Calculations on an atomically thin sheet of ReSSe (fixed WSSe cell) with r2SCAN yield a calculated band gap of 0.00 eV. Calculations on Ga3N2As in P3m1 with PBEsol yield a density of 5.898 g/cm³, a mean distance to the nearest neighbour of 2.030 Å, a lattice constant a of 3.420 Å, a lattice constant c of 17.35 Å and a mean distance from the As site to its 4 nearest neighbours of 2.355 Å. Calculations on spinel Y2CdS4 in Fd-3m (+1% biaxial strain in the (001) plane, other dimensions held) with r2SCAN+D3(BJ) yield a calculated smallest direct gap of 1.579 eV. With PBE+U, we obtain for elpasolite Rb2NaNiF6 a lattice constant a of 8.527 Å. As measured, Rb2NaNiF6 (Fm-3m) has a = 8.37 Å (powder). Calculations on Pt2Mo-type VNi2 in Immm (uniaxial strain ε = -2% along [100]) with r2SCAN yield a volume of 11.0 Å³ per atom. As measured, unstrained VNi2 (Immm) has a volume of 11.57 Å³/atom (diffraction). With r2SCAN, we obtain for In2PAs in P3m1 an elastic constant C33 of 125.0 GPa, an elastic constant C44 of 25.63 GPa, a Poisson's ratio (Hill average) of 0.287, a Vickers hardness (empirical estimate) of 4.678 GPa, a longitudinal speed of sound in a polycrystal of 4.492 km/s and a transverse speed of sound in a polycrystal of 2.455 km/s. Calculations on FeNi in Pm-3m with LDA yield a density of states within about 0.2 eV of the Fermi level of 1.564 states/eV per atom, a spin polarisation near the Fermi level of -83.57 % and a largest spin moment on one atom of 2.531 μB. Experimentally, FeNi (alloy, Fm-3m) has an ordered moment of 2.6 μB (for Fe, neutron diffuse scattering). With HSE06@PBE, we obtain for CdHgBr4 in P-4m2 ((001) biaxial strain, ε = -0.75%) a calculated band gap of 2.80 eV. With PBEsol, we obtain for LuCuNI in P3m1 a mean electron effective mass of 0.48 electron masses. Calculations on CuBiPCl in P3m1 with MACE-MPA-0+D3(BJ) (machine-learned potential) (remark: doubtful: it relaxed to a cell whose proportions differ from the given one's by over 8%) yield a formation energy of -0.28 eV per atom. Calculations on LiSnO3 in P4mm with PBEsol yield a density of states within about 0.2 eV of the Fermi level of 0.689 states/eV per atom. With PBE+D3(BJ), we obtain for TiSSe in P2/m a formation energy of -1.27 eV per atom. Calculations on SnF2 in P41212 with r2SCAN yield a mean electronic relative permittivity of 3.078, a long-wavelength refractive index (mean over directions) of 1.754 and a birefringence (extraordinary less ordinary index) of 0.014. Calculations on Zn3S2Se in Imm2 with revPBE yield a volume of 21.8 Å³ per atom. With SevenNet-0 (machine-learned potential), we obtain for Ag2AuSn in Pmm2 a shear modulus (Hill average) of 7.84 GPa and a Young's modulus (Hill average) of 22.73 GPa. Calculations on Hg3Cd3STe5 in Pmmm with PBE yield a density of states within about 0.4 eV of the Fermi level of 0.373 states/eV per atom.